Calculated properties

Heusler Ni2TiGa [Fm-3m]; r2SCAN0; net magnetic moment: 0.28 μB per atom
YNiSb [F-43m]; r2SCAN meta-GGA; lattice constant a: 6.336 Å [measured: a = 6.312 Å (diffraction)]
In$_{2}$BP$_{3}$O$_{12}$ [P6$_{3}$/m]; revPBE; lattice constant a: 8.396 Å; lattice constant c: 7.979 Å [measured: a = 8.17, c = 7.737 Å (293 K, diffraction)]
ZrCl$_{4}$ [P2/c]; B3LYP (remark: it relaxed far from the starting structure); calculated least direct gap: 5.41 eV